Simulation summary

| Compound | Space group | System | Theory | Remark | Result | experiment |
|---|---|---|---|---|---|---|
| rhombohedral CrF6Mo | R-3, #148 | neutral molybdenum vacancy, 32-atom cell | DFT (PBEsol) | - | electronic DOS in a window of about ±0.4 eV centered on the Fermi energy 0.473 states/eV per atom; spin polarization near the Fermi level 99.94 %; M_tot per cell 18 μB; maximum site-projected spin moment 2.665 μB | - |
| orthorhombic GeRhTe | Pbca, #61 | phosphorus substituting for tellurium, 1 in 8 | DFT (PBEsol) | doubtful | substitution energy 0.9 eV | - |
| Cu3P | P63cm | neutral Cu vacancy (site 4 of 4), 24-atom cell, P-rich | PET-OMat-S (machine-learned potential) | - | defect formation enthalpy ΔH_f -0.1 eV | - |
| monoclinic BeSeTe3Zn3 | Cm, #8 | - | r2SCAN meta-GGA | - | calculated lowest direct band-gap energy E_dir 1.556 eV | - |
| SnGeIn4Te8 | C2/m | sheet, 2 layers | optB88-vdW | - | E_vac − E_CBM 5.0 eV | - |
| HfTiCu | P4/nmm | (100) surface, 7.6 Å film | HSE06 hybrid DFT | - | electronic DOS in a window of about ±0.2 eV centered on the Fermi energy 0.572 states/eV per atom | - |
| D03 Fe3Ga | - | - | r2SCAN+rVV10 | - | electronic DOS in a window of about ±0.4 eV centered on the Fermi energy 0.744 states/eV per atom; spin polarization near the Fermi level -55.18 %; maximum site-projected spin moment 2.690 μB | ordered moment 2.5 μB (for Fe) |
| monoclinic Al8AsP7 | Pm, #6 | - | r2SCAN+D4 | - | calculated largest eigenvalue gap in the neighborhood of the Fermi level 1.742 eV; calculated HOMO-LUMO gap 1.742 eV | - |
| ScIrCoGa | F-43m | (110) surface, 8.6 Å film | DFT (PBEsol) | - | work function Φ 4.3 eV | - |
| monoclinic Al3As2In3N4 | Cm, #8 | - | r2SCAN+D4 | - | electronic DOS in a window of about ±0.4 eV centered on the Fermi energy 0.072 states/eV per atom | - |
| BaSrCa2Zr2Ti2O12 | R3m | - | r2SCAN meta-GGA | - | ΔH_f -3.5 eV per atom | - |
| Sn4GeTe5 | R-3m | (11-20) surface, 6.6 Å film | HSE06 hybrid DFT | doubtful: the cells may differ in a second way, such as a distortion that only some of them made, so their differences needn't come from the stated change | calculated lowest direct band-gap energy E_dir 0.430 eV | - |
| tetragonal Gd2InPd2 | P4/mbm, #127 | (100) slab, 3.8 Å film | DFT (PBEsol) | doubtful | electronic DOS in a window of about ±0.2 eV centered on the Fermi energy 1.839 states/eV per atom | - |
| tetragonal Au5SbSi | P4/mmm, #123 | neutral gold-on-silicon antisite defect, 28-atom cell | r2SCAN-L | - | electronic DOS in a window of about ±0.4 eV centered on the Fermi energy 0.298 states/eV per atom | - |
| hexagonal Ga3Pt2Sc3 | P-62m, #189 | - | DFT (PBEsol) | - | elastic stiffness c33 132.6 GPa; elastic stiffness c44 72.48 GPa; Poisson's ratio (Hill) 0.321; polycrystalline longitudinal sound velocity 4.428 km s⁻¹; speed of sound (shear waves, polycrystal) 2.273 km s⁻¹; θ_D^el 290.2 K | - |
| B2Ta2W | - | (100)-oriented slab, about 12 Å thick (on the ordered crystal's own axes) | HSE06 hybrid DFT | - | electronic DOS in a window of about ±0.2 eV centered on the Fermi energy 0.321 states/eV per atom | - |
| tetragonal Ag2SiTe4Zn | I-42m, #121 | neutral zinc-on-silicon antisite defect, 32-atom cell, from the pure elements | DFT-LDA | doubtful: it includes the strain energy of another functional's geometry | defect formation enthalpy ΔH_f -0.5 eV | - |
| orthorhombic SbSc2Se | Pnma, #62 | - | DFT (PBEsol) | - | ΔH_f -1.4 eV per atom | - |
| hexagonal B4TaV | P6/mmm, #191 | (11-20) slab, 7.6 Å film | PET-OMat-S (machine-learned potential) | - | surface energy 2.9 J/m^2 | - |
| tetragonal S2Sn | I-42d, #122 | (110) slab, 6.1 Å film | MS0 | - | VBM depth below vacuum 6.8 eV | S2Sn (P-3m1): ionisation energy 6.54 eV |
| FrAgS | Cmcm | (100) surface, 10.7 Å film | r2SCAN meta-GGA | - | E_vac − E_CBM 2.2 eV | - |
| AlB2-type B2Cr | - | (10-11) slab, 5.8 Å film | r2SCAN meta-GGA | doubtful: it includes the strain energy of another functional's geometry | surface energy 1.9 J/m^2 | - |
| monoclinic AgBa2Pb2Zn | C2/m, #12 | - | DFT (PBEsol) | - | electronic DOS in a window of about ±0.4 eV centered on the Fermi energy 0.708 states/eV per atom; energy of mixing ΔE_mix (reference states: BaZnPb and BaAgPb, both in space group P63/mmc) -8.478 meV per atom | - |
| Sr2TiPd3As4 | P-4m2 | Ba substituting for Sr, 25% Ba | r2SCAN meta-GGA | - | lattice parameter a 4.395 Å; c-axis length 10.64 Å; average distance from the dopant site to its 17 nearest neighbors 3.455 Å; change in cell volume per atom 1.620 % | - |